DFT results

With PBE, we obtain for Ni4InSi (P-6m2) a V/N of 13 Å^3/atom. Calculations on ScGaAlN3 (I4mm) (biaxially strained by -1% in the (001) plane) with MS2 yield a calculated lowest direct bandgap of 1.201 eV. With rigid-ion Morse (force field), we obtain for cassiterite (SnO2) (biaxially strained by -1.2% in the (110) plane) an E_strain of 5.746 meV/atom and an avg. in-plane stress (+ = tension) of -6.570 GPa. Calculations on CdHgS2 (P-4m2) with r2SCAN+D3(BJ) yield a calculated band gap of 0.6 eV. With PBEsol, we obtain for In4ScBAs5N (P3m1) a V/N of 24 Å^3/atom. With rev-vdW-DF2, we obtain for CdSnO2 (P4/nmm) an average nearest-neighbor distance of 2.241 angstrom, a unit-cell edge length a of 4.053 angstrom and an average Cd-site bond length (4 nearest neighbors) of 2.223 angstrom. With HSE06@PBE, we obtain for HfZrS4 (Cmmm) a calculated band gap of 1.3 eV. As measured, unstrained LaAlO3 (perovskite, R-3c) has a band gap of 5.6 eV. Calculations on cubic LaAlO3 (Pm-3m) (+3% [110] uniaxial strain) with GW (G0W0 from PBE) yield a calculated band gap of 4.3 eV. With PBE, we obtain for RuNiSi (F-43m) a lowest q = 0 optical phonon frequency ν_opt (minus sign if imaginary) of 209.1 1/cm. Calculations on Al2AsN (Cm) with PET-OMAD-S (machine-learned potential) yield an E_form of -0.8 eV/atom. As measured, CdI2 (phase not stated) has a band gap of 3.48 eV. Calculations on CdI2 (R-3m) with PBE+D3 yield a calculated band gap of 2.1 eV. Measurements on TiPd3 (Pm-3m) find a volume of 13.94 Å³/atom (diffraction). With PBE, we obtain for L12 TiPd3 (Pm-3m) a V/N of 15 Å^3/atom.